DFT results

- SrSn3S4 [R-3m]: SevenNet-0 (machine-learned potential) lowest optical phonon at the zone centre (negative if imaginary) -88.96 cm⁻¹
- tetragonal BeZn₃O₄ [I4̄2m, No. 121], at 7.5 gigapascals: SevenNet-0 (machine-learned potential) lowest optical phonon at the zone centre (negative if imaginary) 136.4 cm⁻¹
- orthorhombic Si₃GeO₈ [Pmmm, No. 47]: GGA-PBEsol lowest optical phonon at the zone centre (negative if imaginary) 191.8 cm⁻¹
- tetragonal Ni₆Ga₄AlSi [I4/mmm, No. 139]: MACE-MPA-0 (machine-learned potential) lowest optical phonon at the zone centre (negative if imaginary) 90.57 cm⁻¹
- rhombohedral InGa₃P₃As [R3m, No. 160]: GFN1-xTB (tight binding) lowest optical phonon at the zone centre (negative if imaginary) 34.34 cm⁻¹
- Nb2C [P-3m1], +1.6% biaxial strain in the (10-10) plane: r²SCAN lowest optical phonon at the zone centre (negative if imaginary) 148.6 cm⁻¹
- BaAuMg2Si [I4mm]: PET-OMat-S (machine-learned potential) lowest optical phonon at the zone centre (negative if imaginary) 79.56 cm⁻¹
- orthorhombic GaAl₄P₅ [Imm2, No. 44]: GGA-PBEsol lowest optical phonon at the zone centre (negative if imaginary) 90.08 cm⁻¹, mean electronic relative permittivity 8.733, mean lattice thermal conductivity at 300 K 36.51 W/(m K), mean lattice thermal conductivity at 300 K with a single isotope of each element 37.09 W/(m K), long-wavelength refractive index (mean over directions) 2.955
- Cd2HgZn3S6 [P3m1], +2% biaxial strain in the (10-10) plane, other dimensions held: GGA-PBEsol lowest optical phonon at the zone centre (negative if imaginary) 25.52 cm⁻¹
- orthorhombic Cd₂HgZnSe₃S [Pmm2, No. 25], +1.2% (001) biaxial strain: PET-MAD-S 1.6 (machine-learned potential) lowest optical phonon at the zone centre (negative if imaginary) 26.47 cm⁻¹
- trigonal Cs₃F₂I [P3̄m1, No. 164]: r²SCAN lowest optical phonon at the zone centre (negative if imaginary) 39.63 cm⁻¹
- Mg2Zn3S2Te3 [R3m]: r²SCAN lowest optical phonon at the zone centre (negative if imaginary) 28.80 cm⁻¹, mean lattice thermal conductivity at 300 K 5.023 W/(m K), lattice thermal conductivity across the c axis at 300 K 5.729 W/(m K), mean lattice thermal conductivity at 300 K with a single isotope of each element 5.139 W/(m K)
- hexagonal close-packed Ti, shear strain of +3% between the [112̄0] and [11̄00] directions: DFT-LDA lowest optical phonon at the zone centre (negative if imaginary) 109.4 cm⁻¹
- tetragonal NbRuCo₂ [P4/mmm, No. 123]: GGA-PBEsol lowest optical phonon at the zone centre (negative if imaginary) 162.8 cm⁻¹
- TaSnPtS6 [Cm]: rVV10 lowest optical phonon at the zone centre (negative if imaginary) 26.73 cm⁻¹
- α-quartz SiO2 [P3221], +1% biaxial strain in the (0001) plane: GGA-PBEsol lowest optical phonon at the zone centre (negative if imaginary) 114.2 cm⁻¹, mean lattice thermal conductivity at 300 K 4.298 W/(m K), lattice thermal conductivity across the c axis at 300 K 3.518 W/(m K), lattice thermal conductivity along the c axis at 300 K 5.859 W/(m K), mean lattice thermal conductivity at 300 K with a single isotope of each element 4.306 W/(m K) [expt.: unstrained SiO2 (P3221): thermal conductivity = 6.21 W/(m K) (in the basal plane, 300 K, TPRC recommended value from measurements), thermal conductivity = 10.4 W/(m K) (along c, 300 K, TPRC recommended value from measurements); unstrained SiO2 (quartz, P3121): thermal conductivity = 7.7 W/(m K) (at Earth-surface temperature)]
- rhombohedral Y₃Sc₂Ga₂N₇ [R3̄m, No. 166]: r²SCAN lowest optical phonon at the zone centre (negative if imaginary) 59.13 cm⁻¹
- cubic Mn₃Ga [Fm3̄m, No. 225]: HISS lowest optical phonon at the zone centre (negative if imaginary) 135.0 cm⁻¹
- YAgGa2Al [I-4m2]: DFT-LDA lowest optical phonon at the zone centre (negative if imaginary) 66.20 cm⁻¹
- FrLi3S2 [P-3m1], +2% biaxial strain in the (10-10) plane: r²SCAN lowest optical phonon at the zone centre (negative if imaginary) -49.81 cm⁻¹, mean electronic relative permittivity 2.736, long-wavelength refractive index (mean over directions) 1.654
- rhombohedral CdPb₃Se₃Te [R3m, No. 160]: PET-MAD-S 1.6 (machine-learned potential) lowest optical phonon at the zone centre (negative if imaginary) 33.73 cm⁻¹
- hexagonal Sc₅C₃N [P6₃mc, No. 186], shear strain of +3% between the [0001] and [11̄00] directions: MACE-MPA-0 (machine-learned potential) lowest optical phonon at the zone centre (negative if imaginary) 59.63 cm⁻¹
- trigonal BaRhAsO₆ [P312, No. 149]: GGA-PBEsol lowest optical phonon at the zone centre (negative if imaginary) 90.01 cm⁻¹
- chalcopyrite ZnSiAs₂: GGA-PBEsol lowest optical phonon at the zone centre (negative if imaginary) 72.22 cm⁻¹, mean lattice thermal conductivity at 300 K 19.48 W/(m K), lattice thermal conductivity across the c axis at 300 K 19.66 W/(m K), lattice thermal conductivity along the c axis at 300 K 19.12 W/(m K), mean lattice thermal conductivity at 300 K with a single isotope of each element 20.14 W/(m K) [expt.: thermal conductivity = 0.14 W/(cm K) (300 K)]
- NaLiTeO4 [I-4], +0.8% uniaxial strain along [110]: r²SCAN lowest optical phonon at the zone centre (negative if imaginary) 143.0 cm⁻¹
- rhombohedral LuIn₃GaN₅ [R3m, No. 160]: GGA-PBEsol lowest optical phonon at the zone centre (negative if imaginary) 44.78 cm⁻¹
- SrPtO3 [Imma], -2% biaxial strain in the (100) plane: MACE-MPA-0 (machine-learned potential) lowest optical phonon at the zone centre (negative if imaginary) -76.03 cm⁻¹
- TaMo3CN3 [P3m1]: GGA-PBEsol lowest optical phonon at the zone centre (negative if imaginary) 39.83 cm⁻¹
- Nb3AlC [Pm-3m]: r²SCAN lowest optical phonon at the zone centre (negative if imaginary) 155.7 cm⁻¹
- Y4Se3S3 [Pmc21]: PET-OMat-S (machine-learned potential) lowest optical phonon at the zone centre (negative if imaginary) 45.29 cm⁻¹
- trigonal Li₂HfP₂ [P3̄m1, No. 164]: HSE03 lowest optical phonon at the zone centre (negative if imaginary) 149.4 cm⁻¹
- Mg3Pt2Au [P4/mmm], -1.5% biaxial strain in the (110) plane: GGA-PBEsol lowest optical phonon at the zone centre (negative if imaginary) 61.84 cm⁻¹